Calculated properties

At the PBE level, a 2D sheet of MnBi₂Te₄ shows an ionization energy of 4.75 eV.
According to r2SCAN, the (112̄0) face of rhombohedral Al₂AsBi (R3m) (4.2 Å thick film) has an ionization energy of 5.28 eV.
According to r²SCAN+D3(BJ), the (0 0 1) face of PbCl2-type ThS₂ (12.8 Å thick film) has an ionization energy of 5.36 eV.
According to PBEsol, a neutral P antisite on the Br site (P_Br) in a sheet of Ge₂PBr (in-plane strain ε_xx = ε_yy = +2%, 32 atoms per cell) (remark: doubtful) has an ionization energy of 5.40 eV.
At the HSE06@PBE level, a 2D sheet of monoclinic Mg₂SnBr₆ (C2/m) (2-layer stack) shows an ionization energy of 6.78 eV.
At the PBE level, the (1 0 0) face of tetragonal PbSbO₂Br (I4mm) (5.9 Å thick film) shows an ionization energy of 5.24 eV.
At the PBE level, a thin film exposing the (0001) face of MgTiO₃ (roughly 9 Å in thickness, outermost Mg sites occupied by Sr) shows an ionization energy of 2.82 eV.
According to PBE+D3(BJ), a 2D sheet of trigonal Ga₂TeSe (P3m1) (2-layer stack) (remark: doubtful) has an ionization energy of 5.46 eV.
At the HSE06 level, a 2D sheet of ε-InSe (3-layer stack) shows an ionization energy of 5.86 eV.
According to PBE, the (112̄0) face of rhombohedral GaAlN₂ (R3m) (7.9 Å thick film) has an ionization energy of 5.59 eV.
According to HSE06@PBE, the (100) surface of HfO2 (P42/nmc) (3.6 Å film) has an ionization energy of 7.38 eV.
At the LDA level, the (1 1 0) face of chalcopyrite CuInS₂ (I4̄2d) (9.9 Å thick film) shows an ionization energy of 5.39 eV. In the lab, CuInS2 (I-42d) shows an ionisation energy of 5.05 eV.
At the r2SCAN level, the (1 1 0) face of fluorite-type SrCl₂ (12.2 Å thick film) shows an ionization energy of 6.43 eV.
According to PBE, the (1 0 0) face of monoclinic FeAsS (P2₁/c) (15.6 Å thick film) (remark: doubtful) has an ionization energy of 4.86 eV.
At the PBEsol level, the (112̄0) face of rhombohedral Na₂HCl (R3̄m) (5.6 Å thick film) shows an ionization energy of 4.56 eV.
At the PBEsol level, the (1 1 0) face of tetragonal Rb₃BrI₂ (P4/mmm) (6.0 Å thick film) shows an ionization energy of 5.14 eV.
According to HSE06@PBE, a 2D sheet of trigonal WSSe (P3̄m1) (4-layer stack) has an ionization energy of 4.62 eV.
According to PBE+D2, the (101̄0) face of wurtzite AlN (8.1 Å thick film) has an ionization energy of 5.64 eV. In the lab, AlN (P63mc) shows an ionisation energy of 9.5 eV (air-exposed epitaxial film, unchanged after sputter and anneal, synchrotron ARUPS).
At the PBEsol level, the (100) surface of Au4NI (I-4m2) (7.2 Å film) shows an ionization energy of 4.43 eV.
At the PBE level, the (1 0 0) face of orthorhombic Ga₃Al₂P₂As₃ (Imm2) (8.0 Å thick film) shows an ionization energy of 5.28 eV.
At the PBE level, the (1 0 0) face of tetragonal B₂Te₅ (I4/m) (12.0 Å thick film) shows an ionization energy of 5.05 eV.
At the r2SCAN level, the (10-10) surface of wurtzite CdS (P63mc) (3.6 Å film) shows an ionization energy of 5.96 eV. In the lab, CdS (P63mc) shows an ionisation energy of 7.26 eV (photoemission).
At the LDA level, a 2D sheet of rhombohedral WO₂ (R3m) (thickness 1 layer) shows an ionization energy of 6.78 eV.
According to PBE+D4, the (101̄0) face of 2H-SiC (P6₃mc) (hydrogen-terminated film, 8.0 Å thick) has an ionization energy of 5.00 eV.
According to HSE06@PBE, the (001) surface of MgZr2O5 (Cmcm) (10.4 Å film) has an ionization energy of 6.62 eV.
According to PBE+D3(BJ), a sheet of Sb4SeTe5 (Cm) (2 layers) (remark: doubtful) has an ionization energy of 4.94 eV.
At the PBE+D3 level, the (0001) face of rhombohedral Ag₃AuS₂ (R32) (11.0 Å thick film) shows an ionization energy of 5.63 eV.
According to LDA, a 2D sheet of alpha-MoO₃ (2-layer stack) has an ionization energy of 8.55 eV. When MoO3 (Pnma) is measured, the ionisation energy is 9.5 eV.
According to LDA, the (11-20) surface of InGaPAs (R3m) (6.2 Å film) has an ionization energy of 5.24 eV.
At the PBE level, the (1 1 0) face of zinc-blende SiGe (hydrogen-terminated film, 11.9 Å thick) shows an ionization energy of 4.52 eV.
At the LDA level, a 2D sheet of Si₂Ge₂H (bromine replacing the outermost hydrogen) shows an ionization energy of 5.69 eV.
According to WC, the (1 0 0) face of orthorhombic Ga₅AsSb₄ (Imm2) (8.7 Å thick film) has an ionization energy of 4.55 eV.